- TaWS₄ [P6̄m2], biaxial ε_∥ = -2%, (0001) plane: PBE+D3(BJ) lattice constant a 3.163 Å, lattice constant c 12.09 Å, density 7.816 g/cm³, mean distance to the nearest neighbour 2.423 Å, shortest distance from W to its first shell of neighbours 2.408 Å, longest distance from W to its first shell of neighbours 2.408 Å
- Pt₂Si (diplatinum silicide) [P6̄2m], biaxial ε_∥ = -4.5%, (0001) plane: DFT-PBEsol (remark: doubtful) longest distance from Pt to its first shell of neighbours 2.886 Å
- ordered GaTe₀.₅Se₀.₅, sheet, uniaxial strain of +4.5% parallel to the shortest primitive vector: DFT-r2SCAN (remark: doubtful) ionization potential 5.86 eV
- MnCoNiSi [F4̄3m]: SevenNet-l3i5 (machine-learned potential) elastic constant C11 194.9 GPa, elastic constant C12 227.4 GPa, elastic constant C44 101.0 GPa
- MgZnSSe [P3m1], ε_[0001] = -0.8%, uniaxial: DFT-PBEsol energy relative to the unstrained cell 0.402 meV/atom, uniaxial stress, positive in tension -0.654 GPa
- SiC (carborundum) [R3̄m], +1.6% strain along the [112̄0] axis, no transverse cell relaxation: DFT-PBE lowest optical phonon at the zone centre (negative if imaginary) 198.2 cm⁻¹
- Ga₄N₃P [P4̄3m]: PET-OMAD-S (machine-learned potential) lowest optical phonon at the zone centre (negative if imaginary) 150.7 cm⁻¹
- ordered Mg₀.₇₅Zn₀.₂₅O [R3̄m], +1% strain along the [0001] axis, no transverse cell relaxation: LDA (VWN) calculated smallest direct gap 2.992 eV
- HfZr₂N₃ [I4/mmm]: PET-OMat-S (machine-learned potential) bulk modulus 240 GPa
- rutile tin(IV) oxide: PBEsol+U mean electron effective mass 0.18 electron masses [measured: electron mass 0.3 m_e (density-of-states)]
- Re₃B [Cmcm], ε_[010] = +1%, uniaxial: DFT-PBE longest distance from Re to its first shell of neighbours 2.255 Å, mean transverse strain -0.330 %
- LiSnBi [F4̄3m]: vdW-DF-cx volume 31.9 Å³ per atom
- ZrSSe [P3m1], ε_[112̄0] = +2.4%, uniaxial: GFN1-xTB (tight binding) (remark: doubtful: it relaxed to a cell whose proportions differ from the given one's by over 8%) volume 23.2 Å³ per atom
- ordered Na₀.₆Li₀.₄Cl [C2/m]: AM05 shear modulus (Hill average) 15.95 GPa, Young's modulus (Hill average) 39.41 GPa, Poisson's ratio (Hill average) 0.235, longitudinal speed of sound in a polycrystal 4.692 km/s, transverse speed of sound in a polycrystal 2.762 km/s
- BaSnRu2O6 [P4/mmm]: DFT-PBE net magnetic moment 0.29 μB per atom
- trigonal elemental selenium: rSCAN volume 28.7 Å³ per atom [measured: volume 27.26 Å³/atom (diffraction)]
- ordered HgSe₀.₇₅Te₀.₂₅ [Pmm2]: DFT-PBEsol calculated band gap 0.00 eV
- ordered Sn₀.₅Si₀.₅O₂ [I4₁md], biaxial ε_∥ = -2.4%, (001) plane: DFT-r2SCAN lattice constant a 6.218 Å, lattice constant c 5.983 Å, density 6.052 g/cm³, mean distance to the nearest neighbour 1.801 Å, shortest distance from Sn to its first shell of neighbours 1.955 Å, longest distance from Sn to its first shell of neighbours 2.053 Å
- ordered MoS₀.₅Se₁.₅ [P6̄m2], biaxial ε_∥ = -1.5%, (0001) plane: SCAN mean electron effective mass 0.59 electron masses
- thortveitite-type manganese(II) pyrovanadate: DFT-r2SCAN shortest distance from Mn to its first shell of neighbours 2.057 Å, longest distance from Mn to its first shell of neighbours 2.194 Å
- 2H-BaCoO3 [P63/mmc]: WC net magnetic moment 0.20 μB per atom
- Zn₂SnO₄ (dizinc stannate) [Pbam]: MACE-MPA-0 (machine-learned potential) volume 12.1 Å³ per atom
- Sr₃CuFe₂O₆ [P4/mmm]: DFT-PBEsol volume 12.8 Å³ per atom
- Sn₃S₅Se, sheet: SCAN (remark: doubtful) electron affinity 5.23 eV
- Ti2CuAl3 [Cm], +0.75% biaxial strain in the (010) plane: DFT-r2SCAN calculated band gap 0.00 eV
- Pb₅HgSe₅Te [P3m1]: DFT-PBEsol density 6.993 g/cm³, mean distance to the nearest neighbour 2.919 Å, lattice constant a 5.162 Å, lattice constant c 18.10 Å, mean distance from the Pb site to its 4 nearest neighbours 2.981 Å
- Sr₂MnFeO₆ [P4/mmm], biaxial ε_∥ = -0.75%, (001) plane: DFT-PBE net magnetic moment 0.67 μB per atom
- Ba₂LaSbO₆ [R3̄], biaxial ε_∥ = +1%, (0001) plane: DFT-r2SCAN lowest optical phonon at the zone centre (negative if imaginary) 56.32 cm⁻¹
- cubic Rb₂KFeF₆: DFT-PBEsol (remark: doubtful) mean electron effective mass 8.91 electron masses
- Ba4HfZrTi2O12 [Amm2]: DFT-PBE volume 14.2 Å³ per atom
- Au [Fm-3m]: CHGNet 0.3.0 (machine-learned potential) longitudinal speed of sound in a polycrystal 2.555 km/s, transverse speed of sound in a polycrystal 0.655 km/s, elastic Debye temperature 84.65 K [measured: longitudinal speed of sound 3240 m/s (293 K, hard drawn), transverse speed of sound 1.194 km/s, Debye temperature 162 K (0 K, from elastic constants)]
- ferroelectric orthorhombic hafnium dioxide, +2% strain along the [100] axis, no transverse cell relaxation: DFT-PBEsol mean electron effective mass 1.61 electron masses